First-principles data

According to DFT (PBEsol), WNiSi (Amm2) (at 3 gigapascals) has an average volume per atom of 12.1 Å^3/atom.

At the PBE+D3 level, Mg2PbBiBr3 (P4/mmm) shows an electronic density of states near the Fermi level (within about 0.2 eV) of 0.143 states/eV per atom.

According to DFT (PBEsol), NiCu9 (P-6m2) has an electronic density of states near the Fermi level (within about 0.2 eV) of 0.406 states/eV per atom and a largest atomic spin magnetic moment of 0.102 μ_B.

According to SevenNet-0 (machine-learned potential), BaTi2HfO6 (I-42m) has an average volume per atom of 12.1 Å^3/atom.

In the lab, unstrained Ga0.5In0.5Sb (alloy, F-43m) shows a band gap of 0.34 eV. According to HSE06 hybrid DFT, InGaSb2 (P3m1) (-3% biaxial strain in the (10-10) plane) (remark: doubtful: the step to a band edge, which was taken from another method's bands, may not hold here) has a computed energy gap of 0.00 eV.

Measurements on unstrained CeO2 (Fm-3m) find a band gap of 3.2 eV (approximate value). According to r2SCAN meta-GGA, ceria (cerium(IV) oxide) (+1% biaxial strain parallel to (001)) has a computed energy gap of 2.19 eV.

At the DFT (PBE) level, InYAl2N4 (P-42m) (+1.5% biaxial strain parallel to (110)) shows an average volume per atom of 13.9 Å^3/atom.

At the LAK level, ordered Ga0.5Al0.5As (P3m1) (+2.4% biaxial strain parallel to (0001)) shows a computed min. direct gap of 1.282 eV.

At the HSE06@PBE level, CdZn5O6 (P3m1) (+1% biaxial strain parallel to (0001)) shows a computed energy gap of 1.73 eV.

According to PBE+D3(BJ), LaAgOS (P4/nmm) has a formation energy from the elements of -2.08 eV per atom.

According to r2SCAN meta-GGA, a 2D slab of tin(II) sulfide (remark: doubtful: it relaxed to a cell whose proportions differ from the given one's by over 8%) has a lowest optical phonon frequency at Γ (imaginary shown as negative) of 64.38 1/cm.

At the DFT (PBEsol) level, NbW3S7Se (Pm) shows an electronic density of states near the Fermi level (within about 0.4 eV) of 0.231 states/eV per atom.

According to HSE06@PBE, a sheet of W2Se3Te (-1.5% uniaxial strain in its plane, at right angles to a shortest lattice vector) has a computed energy gap of 1.97 eV.

At the DFT (PBE) level, CdHgSTe (P3m1) (-1.5% biaxial strain parallel to (0001)) shows an E_strain of 3.143 meV per atom and a mean in-plane stress σ_∥ (positive = tensile) of -1.062 GPa.

According to PET-MAD-S 1.6 (machine-learned potential), ordered ZnS0.6Se0.4 (R3m) (+2% uniaxial strain parallel to [1-100]) has an E_strain of 2.248 meV per atom and a uniaxial stress (+ tensile, − compressive) of 1.752 GPa.

Experimentally, Zr3Al (Pm-3m) has a volume of 21.18 Å³/atom (diffraction). According to r2SCAN meta-GGA, Zr3Al (Pm-3n) has an average volume per atom of 21.3 Å^3/atom.

According to PBE+U, zirconium orthogermanate (P21/c) has a computed energy gap of 2.47 eV.

At the DFT (PBEsol) level, Cu2Ru2AsSb (P4mm) shows a computed energy gap of 0.00 eV.

At the DFT (PBEsol) level, HfNi6Ge3Si3 (P-6m2) (-0.75% biaxial strain parallel to (0001)) shows a computed energy gap of 0.00 eV.

At the DFT (PBEsol) level, Ba2NdPaO6 (Fm-3m) shows a largest atomic spin magnetic moment of 2.842 μ_B.

At the r2SCAN meta-GGA level, InGaPSb (Pmm2) (+1.2% biaxial strain parallel to (100)) shows a computed energy gap of 0.00 eV.

At the HSE06 hybrid DFT level, Y2Sc5InN8 (C222) shows a computed energy gap of 1.52 eV.

According to SevenNet-0 (machine-learned potential), Pb2HfTiO6 (Amm2) has a lowest optical phonon frequency at Γ (imaginary shown as negative) of -30.47 1/cm.

According to DFT-LDA, PbZn4SeTe4 (R3m) (remark: doubtful: the gap is so narrow that the bands may be inverted) has a harmonic average of the effective mass of holes over crystal directions of 0.313 m0.

According to DFT (PBE), a 2D slab of V2MoO8 (uniaxially strained by +1% along a shortest lattice vector, transverse dimensions unchanged) (remark: doubtful) has an EA of 7.14 eV.

According to DFT (PBE), YB12 (Fm-3m) (on the lattice of ZrB12) (remark: doubtful) has an electronic density of states near the Fermi level (within about 0.4 eV) of 0.073 states/eV per atom.

According to revPBE, a 2D slab of MoReS2Se2 (+1.6% equibiaxial in-plane strain) has an electronic density of states near the Fermi level (within about 0.2 eV) of 0.588 states/eV per atom.

At the DFT (PBE) level, ordered Hf0.75Zr0.25O2 (P4/mmm) shows a unit-cell parameter a of 3.608 Å, a lattice parameter c of 10.20 Å, a density ρ of 9.435 g/cm^3 and a mean distance to the closest neighbouring atom of 2.208 Å.

According to vdW-DF-cx, Hf2TiN3 (P-3m1) (-3% biaxial strain in the (0001) plane) has an electronic density of states near the Fermi level (within about 0.2 eV) of 0.316 states/eV per atom.

According to r2SCAN meta-GGA, orthorhombic strontium tin oxide (Pnma) (remark: doubtful: it includes the strain energy of another functional's geometry) has a formation energy from the elements of -2.54 eV per atom.

According to HSE06@PBE, CaIn2P2 (P63/mmc) (lattice fixed to that of SrIn2P2) has a computed energy gap of 0.99 eV.

According to PBEsol+D3(BJ), Ga7PAs5Sb (R3m) (remark: doubtful: it includes the strain energy of another functional's geometry) has a formation energy from the elements of -0.23 eV per atom.